Computed values

hcp Ru [P63/mmc]
functional: DFT-PBEsol
average DOS within approximately ±0.2 eV of the Fermi level: 0.791 states/eV per atom

Pt3Al [Pm-3m], +1.6% biaxial strain in the (001) plane, other dimensions held
functional: AM05
average DOS within approximately ±0.2 eV of the Fermi level: 0.723 states/eV per atom
Fermi-surface average of v_F: 3.726 10⁵ m/s

dhcp cobalt metal
functional: MS2
average DOS within approximately ±0.2 eV of the Fermi level: 0.527 states/eV per atom
Fermi-surface average of v_F: 4.567 10⁵ m/s
spin polarization around the Fermi energy: -43.59 %
largest single-site spin moment (m_max): 1.835 μB
lab value: Co (phase not stated): ordered moment 1.71 μB (for Co, net of 3d and 4s parts, neutron diffraction)

rhombohedral Bi3 Sb2 Te5 [R-3m, No. 166]
functional: DFT (r2SCAN)
average DOS within approximately ±0.2 eV of the Fermi level: 0.540 states/eV per atom

orthorhombic Ag1 Y1 [Cmcm, No. 63], cell parameters taken from CaAg
functional: TPSS
average DOS within approximately ±0.2 eV of the Fermi level: 1.128 states/eV per atom
Fermi-surface average of v_F: 3.129 10⁵ m/s

hcp nickel
functional: DFT (r2SCAN)
average DOS within approximately ±0.2 eV of the Fermi level: 1.706 states/eV per atom
spin polarization around the Fermi energy: -83.27 %
largest single-site spin moment (m_max): 0.773 μB
lab value: Ni (Fm-3m): ordered moment 0.6 μB (for Ni, reduced to saturation at 0 K)

NiAs-type molybdenum mononitride
functional: DFT-PBE
average DOS within approximately ±0.2 eV of the Fermi level: 0.485 states/eV per atom
Fermi-surface average of v_F: 6.752 10⁵ m/s

monoclinic Ta1 W1 [P2_1/m, No. 11]
functional: revPBE
average DOS within approximately ±0.2 eV of the Fermi level: 0.751 states/eV per atom
Fermi-surface average of v_F: 5.568 10⁵ m/s

monoclinic Ga8 Li1 Na1 [C2/m, No. 12]
functional: rVV10
average DOS within approximately ±0.2 eV of the Fermi level: 0.214 states/eV per atom

tetragonal O6 Sn1 Sr2 Ta1 [P4/mmm, No. 123]
functional: optB88-vdW
remark: doubtful
average DOS within approximately ±0.2 eV of the Fermi level: 0.106 states/eV per atom

rhombohedral Ag4 In1 Mg3 [R-3m, No. 166], +1% (0001) biaxial strain, out-of-plane dimension fixed
functional: vdW-DF2
average DOS within approximately ±0.2 eV of the Fermi level: 0.288 states/eV per atom

orthorhombic Co1 H3 Sn1 [Cmcm, No. 63]
functional: DFT-PBE
average DOS within approximately ±0.2 eV of the Fermi level: 0.487 states/eV per atom

orthorhombic Ir1 Nb1 [Pmma, No. 51]
functional: DFT-PBE
average DOS within approximately ±0.2 eV of the Fermi level: 0.977 states/eV per atom
Fermi-surface average of v_F: 4.190 10⁵ m/s

orthorhombic Nb1 O4 V1 [Cmmm, No. 65], +2.4% (001) biaxial strain
functional: DFT-PBEsol
average DOS within approximately ±0.2 eV of the Fermi level: 0.519 states/eV per atom
spin polarization around the Fermi energy: 78.39 %
largest single-site spin moment (m_max): 1.432 μB
strain energy per atom: 13.64 meV/atom
mean in-plane normal stress in the tension-positive convention: 8.707 GPa

trigonal B1 N2 Sb1 [P3m1, No. 156]
functional: DFT-PBE
average DOS within approximately ±0.2 eV of the Fermi level: 0.267 states/eV per atom
Fermi-surface average of v_F: 3.735 10⁵ m/s

MoReS6 [P4/m], at 2 GPa
functional: r²SCAN+SOC
average DOS within approximately ±0.2 eV of the Fermi level: 0.331 states/eV per atom